Calculated properties

1. O8PbSi2Sn (Pm, #6), in the SnGeSi2O8 lattice: DFT-PBEsol computed minimum direct energy gap 1.828 eV
2. As2GaIn2P (I-4m2, #119): DFT (LDA) cell volume per atom 24.9 Å3/atom
3. CN3Ti4 (P4/mmm, #123), uniaxially strained by -2% along [001]: DFT-PBE density of electronic states g(E) within roughly 0.2 eV on either side of the Fermi level 0.388 states/eV per atom, strain-induced change in total energy 6.392 meV per atom, σ (uniaxial, tension positive) -11.00 GPa
4. Al2GaInN4 (Cm, #8), +2% (001) biaxial strain, out-of-plane dimension fixed: DFT-PBEsol me* 0.18 m_0
5. Ag2BKN2 (I4/mmm, #139): rSCAN (remark: doubtful) density of electronic states g(E) within roughly 0.2 eV on either side of the Fermi level 0.034 states/eV per atom
6. titanium (Ti) (Fm-3m, #225), uniaxially strained by +1.6% along [110]: DFT-PBEsol density of electronic states g(E) within roughly 0.2 eV on either side of the Fermi level 1.671 states/eV per atom, mean carrier speed at the Fermi energy 3.513 10⁵ m/s, strain-induced change in total energy 1.124 meV per atom, σ (uniaxial, tension positive) 1.734 GPa
7. Al3N7Sc3Y (R3m, #160), (0001) in-plane biaxial strain of +1.2%: PET-MAD-S 1.6 (machine-learned potential) cell volume per atom 10.6 Å3/atom
8. MgTe6Zn5 (Pmm2, #25): PET-OMAD-S (machine-learned potential) lowest optical-branch frequency at the BZ center (negative for an imaginary mode) 33.81 cm-1
9. BN6Sc5 (P3m1, #156): SevenNet-0 (machine-learned potential) lowest optical-branch frequency at the BZ center (negative for an imaginary mode) -396.9 cm-1
10. InGa2P3 (I-4m2), +2.25% biaxial strain in the (110) plane: DFT-PBEsol cell volume per atom 22.2 Å3/atom
11. niobium subcarbide (Nb2C) (P-3m1, #164), +2.4% (0001) biaxial strain, out-of-plane dimension fixed: DFT-PBEsol lowest optical-branch frequency at the BZ center (negative for an imaginary mode) 146.9 cm-1
12. C3Si2Ti (Imm2, #44): rev-vdW-DF2 ρ 3.420 g/cm^3, mean distance to the closest neighbouring atom 1.804 angstrom, unit-cell parameter a 2.793 angstrom, b 3.065 angstrom, c-axis lattice parameter 15.89 angstrom, average distance from the Ti site to its 2 nearest neighbors 2.010 angstrom
13. CoRh (P4/mmm), at 6 GPa: CHGNet 0.3.0 (machine-learned potential) cell volume per atom 12.2 Å3/atom
14. HfO8Zr3 (Cmmm, #65): SevenNet-l3i5 (machine-learned potential) cell volume per atom 13.2 Å3/atom
15. GePdRuSi (P2_1, #4): BLYP (remark: doubtful: this method may have relaxed the cell to another structure than the given one) cell volume per atom 16.5 Å3/atom
16. BaBr2ClCs (P4/mmm, #123): DFT (LDA) (remark: doubtful) reciprocal of the direction-averaged inverse hole effective mass 1.874 m_0
17. LaFeAl2O6 (Fm-3m): AM05 (remark: not the ground state) maximum spin magnetic moment on a single atom 3.858 Bohr magnetons
18. CuOTeV (P4/nmm, #129), (001) in-plane biaxial strain of +1%: MACE-MPA-0 (machine-learned potential) cell volume per atom 17.2 Å3/atom
19. hafnium diselenide (HfSe2), freestanding sheet: DFT (LDA) EA 5.24 eV
20. indium vanadate (InVO4) (I4_1/a, #88), uniaxially strained by +0.75% along [110]: mBJ computed minimum direct energy gap 2.818 eV
21. Cd4Se3Te (Cm, #8): HSE06@PBE computed minimum direct energy gap 1.046 eV
22. GaO5ScSn (P2/m, #10): SevenNet-l3i5 (machine-learned potential) cell volume per atom 12.9 Å3/atom
23. Sn5C4Ge (Imm2): DFT (r2SCAN) density of electronic states g(E) within roughly 0.2 eV on either side of the Fermi level 0.051 states/eV per atom
24. h-boron nitride, uniaxially strained by -1% along [11-20]: GW (G₀W₀@PBE) computed minimum direct energy gap 5.156 eV [experimental value: BN (hexagonal (layered), P63/mmc): smallest direct gap 6.42 eV (film, 300 K, photocurrent excitation spectroscopy)]
25. As3Ga4P (Cm, #8): GFN1-xTB (tight binding) (remark: without LO-TO splitting) highest Γ-point phonon frequency 295 cm-1
26. O5SbW (Pnma, #62): PET-MAD-S 1.6 (machine-learned potential) (remark: without LO-TO splitting) highest Γ-point phonon frequency 913 cm-1
27. CuRb5Se3 (P-62m, #189): DFT-PBE enthalpy of formation -0.83 eV atom⁻¹
28. potassium hexafluoroplatinate(IV) (K2PtF6) (P-3m1, #164): hybrid DFT (HSE06) computed electronic band gap 4.70 eV
29. Cu3Pt (Pm-3m, #221): DFT-PBEsol bulk modulus 200 GPa
30. Mo2Se8TaW (Pmm2, #25): PBE+D3(BJ) cell volume per atom 20.1 Å3/atom
31. Sn2Y (Fd-3m, #227): DFT (r2SCAN) cell volume per atom 27.2 Å3/atom
32. YAlO3 (Cm): SCAN (remark: doubtful) reciprocal of the direction-averaged inverse hole effective mass 2.801 m_0